Computed values

According to BLYP, Cs$_2$InH$_5$ in No. 123 (+1% uniaxial strain along [110]) has an effective mass of electrons of 0.42 m_0.

At the DFT-r2SCAN level, Nb2AlSn3 in Fdd2 shows a formation energy from the elements of -0.06 eV atom⁻¹.

At the TPSS level, KGeP in No. 160 shows a computed E$_g$^dir of 1.227 eV.

According to EV93, CH$_4$N$_2$Se in No. 26 (+3.6% shear strain between [100] and [001]) has a hole eff. mass (directional harmonic avg.) of 1.339 m_0.

At the SG4 level, Pb$_5$SnSe$_6$ in No. 164 shows a formation energy from the elements of -0.51 eV atom⁻¹.

At the LC-ωPBE level, Al2O3 in P63/mmc shows a computed VBM–CBM gap of 11.95 eV. In the lab, Al2O3 (α, R-3c) shows a band gap of 8.8 eV (direct).

At the DFT-PBEsol level, Fe$_5$Ge in No. 123 (remark: doubtful: it relaxed to a cell whose proportions differ from the given one's by over 8%) shows an elastic stiffness coefficient c$_{13}$ of 170.3 GPa, an elastic stiffness coefficient c$_{33}$ of 316.5 GPa, an elastic stiffness coefficient c$_{44}$ of 117.3 GPa, a largest local magnetic moment (spin contribution) of 2.401 μ_B, a polycrystalline Poisson's ratio ν (Hill average) of 0.303 and a v$_L$ (polycrystal) of 5.950 km s⁻¹.

According to r²SCAN+D3(BJ), Ti$_2$VSSe$_5$ in No. 156 has a density of states within about 0.2 eV of the Fermi energy of 0.355 states/eV per atom, a spin polarisation of the electronic states near the Fermi level of 48.15 % and a largest local magnetic moment (spin contribution) of 1.356 μ_B.

According to MS0, ordered Mg$_{0.25}$Hg$_{0.75}$S in No. 160 has a formation energy from the elements of -0.50 eV atom⁻¹.

At the DFT-HSE06 level, Si2H7NS in Cc (-0.75% biaxial strain in the (001) plane) (remark: doubtful: the cells may differ in a second way, such as a distortion that only some of them made, so their differences needn't come from the stated change) shows an effective mass of electrons of 0.79 m_0.

According to DFT-HSE06, HfTaV$_2$O$_6$ in No. 146 (at 20 GPa) has a largest local magnetic moment (spin contribution) of 2.400 μ_B.

According to DFT-HSE06, ordered Mg$_{0.75}$Hg$_{0.25}$S in No. 25 has a computed VBM–CBM gap of 2.86 eV.

According to mBJ, KRhSe$_2$ in No. 166 (-2% uniaxial strain along [0001]) has a hole eff. mass (directional harmonic avg.) of 1.397 m_0.

According to RS-DDH, MgTe in P42/mnm (+0.5% uniaxial strain along [100]) has a computed E$_g$^dir of 3.579 eV and a median optical excitation energy of 6.172 eV. When unstrained MgTe (F-43m) is measured, the band gap is 3.6 eV.

At the DFT-PBEsol level, U$_2$AsN$_2$ in No. 164 shows a transverse sound velocity v$_t$ of the polycrystalline aggregate of 2.742 km s⁻¹ and an elastic Debye temperature θ$_D$ of 356.7 K.

At the DFT-r2SCAN level, PbZn$_3$S$_3$Te in No. 160 shows a formation energy from the elements of -0.69 eV atom⁻¹.

At the SevenNet-0+D3(BJ) (machine-learned potential) level, C$_{46}$H$_{44}$N$_6$O$_2$ in No. 2 shows a formation energy from the elements of -0.10 eV atom⁻¹.

At the DFT-r2SCAN level, thortveitite-type Mg2As2O7 in C2/m (+2% uniaxial strain along [010]) shows a hole eff. mass (directional harmonic avg.) of 1.440 m_0, a median optical excitation energy of 11.14 eV, a strain energy E$_s$ of 1.538 meV atom⁻¹ and a uniaxial normal stress (compression negative) of 2.259 GPa.

According to DFT-PBEsol, CrB-type MnB (+3% biaxial strain in the (001) plane) has an a of 3.000 Å, a cell parameter along the b axis of 7.757 Å, a cell parameter along the c axis of 2.877 Å, a theoretical density of 6.523 g cm⁻³, a mean distance to the closest neighbouring atom of 1.974 Å and a shortest B–X distance (X in the first shell) of 1.795 Å. When MnB (Cmcm) is measured, a = 3.01, b = 7.639, c = 2.942 Å (single crystal, single-crystal X-ray diffraction, on the paper's own axes). When unstrained MnB (Pnma) is measured, the density is 6.2 g/cm³ (288 K).

According to DFT-HSE06, Ba$_4$Ti$_3$Se$_{10}$ in No. 139 has an average volume per atom of 26.9 A^3/atom.

At the rev-vdW-DF2 level, Hf3TiO8 in Pmmm (at 1.5 GPa) shows a computed E$_g$^dir of 1.635 eV.

According to evGW0@PBEsol, Pb$_2$Hf$_2$ZrO$_8$ in No. 12 has a computed E$_g$^dir of 5.059 eV.

According to DFT-r2SCAN, BaMoF$_6$ in No. 148 (+3.38% shear strain between [11-20] and [0001]) (remark: doubtful: the average over energy may be far from the value at the Fermi level itself, and can even change the other way) has a density of states within about 0.2 eV of the Fermi energy of 0.999 states/eV per atom.

At the DFT-r2SCAN level, Hg$_2$Cd$_3$S$_3$Te$_2$ in No. 160 shows a formation energy from the elements of -0.48 eV atom⁻¹.